In experiments on unstrained BaAlBO3F2 (P-62c), the optical gap is 7.52 eV (UV absorption edge). At the HSE06@PBE level, BaAlBO3F2 (space group P-62c) (+1.5% [0001] uniaxial strain, lateral dimensions fixed) shows a calculated E_gap of 8.15 eV. At the HSE06 hybrid DFT level, ZnAl2O4 (space group Fd-3m) (same cell size and shape as ZnGa2O4) shows a calculated E_gap of 5.14 eV.